Simulation summary

[HSE06] inverse Heusler Fe₂CoSi [No. 216] (remark: doubtful: the run may have ended in a false, metastable or unconverged electronic or spin state): lowest zone-center optical phonon frequency (negative if imaginary) = -377.4 cm⁻¹
[r2SCAN] rhombohedral Sr₂RuGa [No. 160], (0001)-plane biaxial strain: -1.5%: lattice parameter along the a axis = 4.208 Å, unit-cell edge length c = 25.25 Å, mass density = 4.451 g/cm³, mean nearest-neighbour (NN) spacing = 2.836 Å, smallest first-neighbour distance of ruthenium = 2.430 Å, maximum first-shell Ru–neighbour separation r_max = 2.430 Å
[HISS] tetragonal BaNi₂Pb₂O₇ [No. 139] (remark: not the ground state): total magnetic moment per atom = 0.33 Bohr magnetons per atom
[LAK] hexagonal Al₅Zn [No. 187]: DOS within ~0.2 eV of EF = 0.344 states/eV per atom
[r2SCAN] SrMgAl4 [P6/mmm], +2% uniaxial strain along [11-20]: unit-cell edge length c = 7.304 Å, maximum first-shell Sr–neighbour separation r_max = 3.652 Å
[MACE-MPA-0+D3(BJ) (machine-learned potential)] monoclinic ordered Zr₀.₅Ti₀.₅Br₄ [No. 3] (remark: without LO-TO splitting): highest phonon wavenumber at q = 0 (without LO–TO splitting) = 329 cm⁻¹
[r2SCAN] tetragonal Y₂CoPtB [No. 123], (110)-plane biaxial strain: +3%: V/N = 19.0 A^3/atom
[TM] tetragonal CsMg₂GaSe₄ [No. 121]: reciprocal of the direction-averaged inverse hole effective mass = 0.640 m_0
[r²SCAN+D3(BJ)] trigonal ordered Sn₀.₇₅Ge₀.₂₅S₀.₅Se₁.₅ [No. 156]: reciprocal of the direction-averaged inverse hole effective mass = 0.567 m_0
[LDA] ThCr2Si2-type GdIr₂Si₂, (001)-plane biaxial strain: +2%: total magnetic moment per atom = 0.00 Bohr magnetons per atom
[r2SCAN] cubic KTaO₃ (remark: without LO-TO splitting): highest phonon wavenumber at q = 0 (without LO–TO splitting) = 531 cm⁻¹; vs experimental value: highest zone-centre phonon = 546 cm⁻¹ (single crystal, 300 K, hyper-Raman scattering)
[PBEsol] hexagonal Mg₃N₂ [No. 194], (0001)-plane biaxial strain: +1%: V/N = 12.8 A^3/atom